Computed values

| Crystal | Space group | System | Functional | Volume [Å³/atom] | experimental value |
|---|---|---|---|---|---|
| SrPbW2O8 | I-4 | - | r2SCAN+rVV10 | 14.6 | - |
| cerium hafnium nitride (CeHf2N4) | Pnma | - | r²SCAN | 12.8 | - |
| RuInSi2P5 | P1 | - | r²SCAN | 17.7 | - |
| hexagonal WSi2 | P6222 | - | HSE | 13.3 | WSi2 (I4/mmm): volume = 13.48 Å³/atom (diffraction) |
| Al2SnS4 | Pnna | - | r2SCAN+rVV10 | 23.3 | - |
| SnGe2Si | I-42d | - | GGA-PBEsol | 24.5 | - |
| Ti4Nb2HgB10O2 | P-6m2 | - | r²SCAN | 10.1 | - |
| lutetium hafnium sulfide (Lu2HfS5) | P-1 | - | r2SCAN+D4 | 23.6 | - |
| barium beryllium antimonide (BaBe2Sb2) | P-3m1 | - | r2SCAN+rVV10 | 25.2 | - |
| Mo2Sb2O11 | R32 | - | r2SCAN+rVV10 | 14.3 | - |
| RbKLa2S4 | Pnma | - | r2SCAN+rVV10 | 29.6 | - |
| Ca5Mg4V6O24 | I4122 | - | r2SCAN+U+rVV10 | 12.1 | - |
| Y9Co8Ga2Al5 intermetallic | Pm | - | r²SCAN | 18.9 | - |
| yttrium zirconium aluminum silicide (Y5ZrAl3Si6) | Imm2 | - | r²SCAN | 19.8 | - |
| Cs7SiAs7SeS14 | P1 | - | r2SCAN+rVV10 | 31.7 | - |
| TlAu18Al17S36 | P-3m1 | - | B3LYP | 20.7 | - |
| dichromium carbide | Pnnm | - | r²SCAN | 10.6 | - |
| Ag7BeZnIn23As16Se16 | P1 | - | HSEsol | 27.0 | - |
| tetraphosphorus hexaoxide | P21/m | - | r2SCAN+rVV10 | 16.3 | volume = 16.60 Å³/atom (diffraction) |
| PdCuIn2 intermetallic | P63/mmc | - | rev-vdW-DF2 | 18.6 | - |
| Pd3Tl | Pmm2 | - | r²SCAN | 16.6 | Pd3Tl (I4/mmm): volume = 16.11 Å³/atom (diffraction) |
| tantalum niobium tin carbide (TaNb2SnC2) | P-6m2 | spin polarisation off | r²SCAN | 14.2 | - |
| rock salt PaAs | - | - | GGA-PBEsol | 23.4 | - |
| gallium aluminum nitride (GaAlN2) | P3m1 | - | r2SCAN+rVV10 | 10.8 | - |